{"formula": "beta-N4Si3", "case": "+2% biaxial strain in the (0001) plane, other dimensions held", "xc": "HSE06@PBE", "calculated smallest valence-to-conduction band gap at the same k-point [eV]": 5.840, "measured": "unstrained N4Si3 (c (cubic), Fd-3m): band gap 4.8 eV"}
{"formula": "tetragonal O4Pb2Si", "sg": "#139", "xc": "DFT-LDA", "calculated smallest valence-to-conduction band gap at the same k-point [eV]": 2.111}
{"formula": "Ga3AlN4", "sg": "Cm", "case": "+1% biaxial strain in the (001) plane", "xc": "HSE06@PBE", "calculated smallest valence-to-conduction band gap at the same k-point [eV]": 3.323, "measured": "Ga3AlN4 (alloy, P63mc): band gap 3.95 eV (film, 106 nm, 300 K, spectroscopic ellipsometry)"}
{"formula": "rock-salt BrK", "sg": "#225", "xc": "GW (G0W0 from PBE)", "calculated smallest valence-to-conduction band gap at the same k-point [eV]": 6.834, "measured": "band gap 7.4 eV (rock salt, mostly low-temperature values)"}
{"formula": "GeSb2Te4", "case": "2D slab, on the lattice of SnSb2Te4", "xc": "DFT (PBEsol)", "calculated smallest valence-to-conduction band gap at the same k-point [eV]": 0.761}
{"formula": "rhombohedral NaSbTe2", "sg": "#166", "case": "+3.6% uniaxial strain along [0001], other dimensions held", "xc": "DFT-LDA", "calculated smallest valence-to-conduction band gap at the same k-point [eV]": 1.086, "measured": "unstrained NaSbTe2 (alloy, Fm-3m): band gap 0.47 eV"}
{"formula": "hexagonal Ge3N8Si3", "sg": "#174", "xc": "HSE03", "calculated smallest valence-to-conduction band gap at the same k-point [eV]": 4.283}
{"formula": "tetragonal ClFSn", "sg": "#129", "xc": "HSE06@PBE", "calculated smallest valence-to-conduction band gap at the same k-point [eV]": 3.895}